DFT results

In4PSb3 (P3m1); SevenNet-0 (machine-learned potential) (remark: without LO-TO splitting); highest Γ-point phonon frequency: 283 1/cm
Ru2IrNi2Al5 intermetallic (P4mm), +1.5% uniaxial deformation along [100]; r2SCAN meta-GGA; unit-cell parameter c: 14.34 Å; ρ_calc: 8.390 g/cm^3; nearest-neighbor distance averaged over all atoms: 2.528 Å; smallest first-neighbour distance of aluminum: 2.488 Å; distance from aluminum to the furthest atom in its first coordination sphere: 3.033 Å; average strain perpendicular to the loading direction: -0.450 %
Fe2As2O7 (C2/m); vdW-DF-cx; magnetic moment per atom: 0.74 μ_B/atom
C40 chromium disilicide (P6222); PBEsol+DMFT; calculated electronic band gap: 0.28 eV [lab value: band gap = 0.4 eV (hexagonal C40, quoted from earlier experiments)]
MnGa4 (Im-3m), -1% biaxial strain in the (111) plane; rMS-RPBEl; average DOS within approximately ±0.4 eV of the Fermi level: 0.266 states/eV per atom; maximum local spin moment: 1.509 μ_B [lab value: unstrained MnGa4 (cubic PtHg4 type, Im-3m): ordered moment = 0.8 μB (for Mn, 1.5 K, neutron powder diffraction)]
ScTi5 intermetallic (P-62m), with the lattice vectors of ScZr5; PET-OMAD-S (machine-learned potential); lowest optical phonon frequency at Γ (imaginary shown as negative): -30.56 1/cm
ZrSn2S6 (zirconium tin sulfide) (R-3); RS-DDH; calculated electronic band gap: 1.44 eV
B3AlAsSb3 (R3m); r2SCAN meta-GGA; average DOS within approximately ±0.2 eV of the Fermi level: 0.146 states/eV per atom
MgNiO2 (magnesium nickel oxide) (I41/amd), under biaxial strain of +1% in the (001) plane; rigid-ion Morse (force field) (remark: not the ground state); ΔE vs. the undeformed cell: 1.961 meV per atom; mean in-plane stress (negative in compression): 3.269 GPa
Ti2PtNiGe2 (titanium platinum nickel germanide) (P-4m2); PBEsol+DMFT; calculated electronic band gap: 0.27 eV
FeVF6 (iron vanadium fluoride) (Fm-3m); PET-OMat-S (machine-learned potential) (remark: not the ground state); bulk modulus B: 103 GPa
Ca2Zn3Se5 (R3m); LMBJ; calculated electronic band gap: 2.77 eV
MoRuSi (I4mm); HSE06 hybrid DFT; average DOS within approximately ±0.2 eV of the Fermi level: 0.431 states/eV per atom; average Fermi velocity: 4.506 10⁵ m/s
Ba2ZnGe (barium zinc germanide) (Fm-3m), with the lattice vectors of Ba2ZnSn; r2SCAN meta-GGA; nearest-neighbor distance averaged over all atoms: 3.627 Å; average Ge-site bond length (8 nearest neighbors): 3.627 Å
Cu2HgBrCl2I (P1), -0.8% biaxial strain in the (001) plane; HSE06 hybrid DFT; lowest optical phonon frequency at Γ (imaginary shown as negative): 31.76 1/cm
GaBNAs (P-6m2), -3% biaxial strain in the (0001) plane, other dimensions held; LC-ωPBE; calculated electronic band gap: 4.05 eV
SnSi3 (tin silicide) (Cmcm), under biaxial strain of -2% in the (001) plane; r2SCAN meta-GGA; average DOS within approximately ±0.2 eV of the Fermi level: 0.075 states/eV per atom; ΔE vs. the undeformed cell: 9.446 meV per atom; mean in-plane stress (negative in compression): -3.340 GPa
Hg2GeSiAs4 (I-4); DFT (PBEsol); modulus of rigidity (Hill average): 30.48 GPa; Young's modulus (Voigt–Reuss–Hill average): 78.89 GPa; C11: 93.32 GPa; C12: 49.73 GPa; C13: 51.17 GPa; C33: 84.92 GPa
Na6Al2As3P (Cm); r2SCAN meta-GGA; volume: 23.6 Å³ per atom
AgIn5 intermetallic (P-62m); DFT-LDA; volume: 23.0 Å³ per atom
La2YO3 (lanthanum yttrium oxide) (P-3m1), under biaxial strain of +2.4% in the (0001) plane; HSE06 hybrid DFT (remark: without LO-TO splitting); highest Γ-point phonon frequency: 370 1/cm
Cu3AsSe4 (P-43m), under 0.5 GPa; vdW-DF3-opt2; volume: 21.5 Å³ per atom
Gd3ScO (gadolinium scandium oxide) (Pm-3m), under biaxial strain of -1.2% in the (001) plane; HISS (remark: not the ground state); calculated electronic band gap: 0.00 eV
In2Ga2BAs5 (I-4m2), +3% uniaxial deformation along [110]; HISS; calculated direct gap Eg,dir: 0.817 eV; ΔE vs. the undeformed cell: 5.681 meV per atom; uniaxial stress (+ tensile, − compressive): 2.762 GPa